Simulation summary

According to EAM (force field), Mg2Ni2Al (Immm) (remark: doubtful: it relaxed to a cell whose proportions differ from the given one's by over 8%) has an atomic volume of 18 Å^3/atom. According to PBEsol, rhombohedral titanium chromium boride (Ti3CrB4) (R-3m, rhombohedral) has an atomic volume of 11 Å^3/atom. At the r2SCAN level, tetragonal barium copper tin germanide (BaCu2SnGe) (I4mm, tetragonal) (under biaxial strain of +2.4% in the (001) plane) shows an atomic volume of 22 Å^3/atom. According to LDA, orthorhombic tin germanide (SnGe) (Amm2, orthorhombic) (ε_[100] = -1.5%, uniaxial) has an atomic volume of 22 Å^3/atom. According to N12, orthorhombic In5GaAs3Sb3 (Pmm2, orthorhombic) (ε_[100] = +1.2%, uniaxial) has an atomic volume of 31 Å^3/atom. According to PBEsol, tetragonal SiGeS4 (I-4, tetragonal) (under biaxial strain of -1% in the (100) plane) has an atomic volume of 22 Å^3/atom. At the PET-OMat-S (machine-learned potential) level, Zn2TiO4 (P4322) (-0.75% biaxial strain in the (001) plane) shows an atomic volume of 11 Å^3/atom. Experimentally, unstrained Zn2TiO4 (P4322) has a volume of 10.81 Å³/atom (diffraction). According to HSE06, BaEu4Y4 (I4/mmm) has an atomic volume of 42 Å^3/atom.